DFT results

| compound | symmetry | functional | result | experimental value |
|---|---|---|---|---|
| Ba1 Cd1 F7 Ga1 | No. 15 | r2SCAN | volume 13.9 Å^3/atom | volume = 13.90 Å³/atom (293 K, diffraction) |
| K4 Nb8 O34 P4 Si1 | No. 115 | HSE06 | calculated energy gap 3.49 eV | - |
| Rh1 Sb1 Te4 | No. 10 | r2SCAN+rVV10 | average Bader volume per Rh atom 18.2 Å3; average Bader volume per Sb atom 24.7 Å3; average Bader volume per Te atom 30.2 Å3 | - |
| rhombohedral La2NiMnO6 | R-3 | r2SCAN+U shifted to the HSE06 gap | optical absorption edge at 1 μm⁻¹ (direct transitions only) 3.35 eV; calculated onset energy in excess of the band gap E$_{g}$ 0.64 eV; optical absorption edge at 10 μm⁻¹ (direct transitions only) 3.39 eV; direct optical absorption coefficient α at λ = 589 nm 0.00 per μm; theoretical maximum power conversion efficiency of a 0.5 μm thick solar cell from direct absorption 1.5 % | - |